[HISS] ZnPbTe2 (P-4m2): calculated band gap E_g = 0.65 eV
[DFT-HSE06] ZnPdTi2 (I4/mmm): calculated band gap E_g = 0.00 eV
[ωB97X] ZnLiP (F-43m), at 9 GPa: calculated band gap E_g = 6.12 eV; vs lab value: ZnLiP (F-43m) at ambient pressure: band gap 2.12 eV (95 K)
[DFT-HSE06] Sr2Ba2AsSbCl2 (P2/m): calculated band gap E_g = 1.55 eV
[DFT (LDA)] ordered In0.5Al0.5As0.25Sb0.75 (P-4m2): calculated band gap E_g = 0.37 eV
[DFT-r2SCAN] MgSe (Cmc21): calculated band gap E_g = 3.35 eV; vs lab value: MgSe (zinc blende, F-43m): band gap 4.05 eV (300 K)
[DFT-HSE06] WCd2MgN4 (I-42m): calculated band gap E_g = 2.38 eV
[vdW-DF] Ru4Nb5Hf3 (I4/mmm), +1% uniaxial strain along [001]: calculated band gap E_g = 0.00 eV
[DFT-HSE06] ordered Mg0.5Zn0.5S (I-42d), +3% uniaxial strain along [110]: calculated band gap E_g = 3.76 eV
[optB88-vdW] wolframite NbInO4: calculated band gap E_g = 3.21 eV
[DFT-HSE06] ordered Sn0.25Ge0.75S0.25Te0.75 (Pm): calculated band gap E_g = 0.33 eV
[DFT-r2SCAN] Si3C (C2/m), -0.75% biaxial strain in the (001) plane: calculated band gap E_g = 0.00 eV